First-principles data

Compound	Symmetry	Case	expt.	Theory	Remark	Result
PbCr3O6	C2/m	-	-	r²SCAN+rVV10	-	calculated band gap 0.00 eV
Sc4Ru3Cu4Zn7	P4/mmm	no spin	-	r2SCAN	-	formation energy -0.27 eV/atom
KCuTe	P6_3/mmc	-	-	HSE06	-	calculated least direct gap 1.61 eV; density 4.35 g/cm³; energy above competing phases -46 meV/atom
BiFe2F3	C2	-	-	r²SCAN+U	-	formation energy -1.39 eV/atom
CoBeSi	I4mm	-	-	r2SCAN	-	formation energy -0.33 eV/atom
Be3MnO4	P2_1	-	-	r²SCAN+U	-	density 3.69 g/cm³
FeSbS	P2_1/c	-	-	HSE06	-	calculated least direct gap 1.70 eV
YFeO3	Pnma	-	saturation magnetisation = 0.0105 T (orthoferrite, weak net moment)	r²SCAN+rVV10	-	largest atomic moment 3.69 μB; magnetisation 0.00 T; lead of parallel spins over the best other order -212 meV per magnetic atom
La3Cu3Sb4	I-43d	-	-	HSE06	-	calculated band gap 0.54 eV
Gd(SeO3)Cl	Pnma	-	-	r2SCAN	the magnetic order is undecided	largest atomic moment 6.85 μB; magnetisation 0.00 T; lead of parallel spins over the best other order 0.0 meV per magnetic atom
monoclinic Cu2SiS3	-	-	band gap = 2.56 eV (powder), density = 3.63 g/cm³ (low-temperature)	HSE06	-	calculated least direct gap 2.52 eV; density 3.90 g/cm³; energy above competing phases -32 meV/atom
Ba4NF5	P2/m	-	-	HSE06	-	volume 21.3 Å³/atom
ThAl4C4	I4/m	-	-	r2SCAN	-	formation energy -0.34 eV/atom
GdIrGe	Pnma	-	-	r2SCAN	-	formation energy -0.94 eV/atom
LiBH4	R3m	-	-	PBE	-	volume 8.8 Å³/atom
EuIr3B	Fd-3m	-	-	r2SCAN	-	volume 17.4 Å³/atom
Mo3SeBr7	P3m1	-	-	r²SCAN+U+rVV10	-	spin polarisation of a current along its best direction 0.0 %; largest altermagnetic splitting 0.00 eV; mean altermagnetic splitting 0.000 eV
K2LaIO6	Fm-3m	-	-	r2SCAN	-	energy to give off O2 1.94 eV per molecule; mass that the first step gives off as O2 10.9 %
D019 Fe3Ga	-	-	-	r2SCAN	-	formation energy -0.09 eV/atom
orthorhombic LaFeO3	Pnma	double counting: following, kelvin: 600	-	PBEsol+DMFT at 600 K	-	magnetic ions' share of the states at the poorer edge of the gap by DMFT, taken as 0 if there is no gap or a wide band sets it 46 %
La4Be3Si2Sb6	P-4m2	-	-	the learned potential PET-MAD, at its own relaxed structure and not DFT's	-	volume, as a learned potential alone relaxes it 24.47 Å³ per atom; formation energy, as a learned potential alone relaxes it -0.727 eV per atom; energy above rivals, as a learned potential alone relaxes it 95 meV per atom
Rb2Sr2Ir2O9	P3	-	-	r2SCAN	-	volume 16.2 Å³/atom
Cs2MgI2Cl4	P4/mmm	-	-	r2SCAN	-	density 3.21 g/cm³; energy above competing phases 21 meV/atom; cohesive energy 2.95 eV/atom
zircon-type TaBO4	-	-	-	r²SCAN, of the electrons alone	-	refractive index 2.186; birefringence 0.005
TiTa3S8	R3m	-	-	r²SCAN+rVV10	-	density 5.97 g/cm³; energy above competing phases 54 meV/atom; cohesive energy 5.78 eV/atom; states at Fermi level 0.36 per eV per atom
MgNi(OH)6	P1	-	-	r²SCAN+rVV10	-	volume 6.8 Å³/atom
SiB4CO6	F-43m	-	-	r2SCAN	-	density 3.35 g/cm³; energy above competing phases 48 meV/atom; cohesive energy 6.65 eV/atom
TbPd4In3	Im-3m	-	-	PBE	-	bulk modulus 105 GPa
Cr3VO6	P-1	-	-	r²SCAN+U	-	largest atomic moment 2.42 μB; magnetisation 0.00 T; lead of parallel spins over the best other order -28 meV per magnetic atom
Tl2BaCl4	I4/mmm	-	-	PBEsol	-	density 5.59 g/cm³
SiNBr	Pca2_1	-	-	HSE06	-	calculated band gap 5.68 eV
paraelectric Sn2P2S6	-	-	-	HSE06	-	calculated least direct gap 2.39 eV